Simulation summary

According to revM11, Mg2PtO4 (Pbam) has a calculated bandgap of 9.64 eV. According to DFT-PBEsol, InN (+1.5% uniaxial strain parallel to [1-100]) has an atomic volume of 15.5 Å³/atom. Experiment gives unstrained InN (P63mc) a volume of 15.39 Å³/atom (diffraction).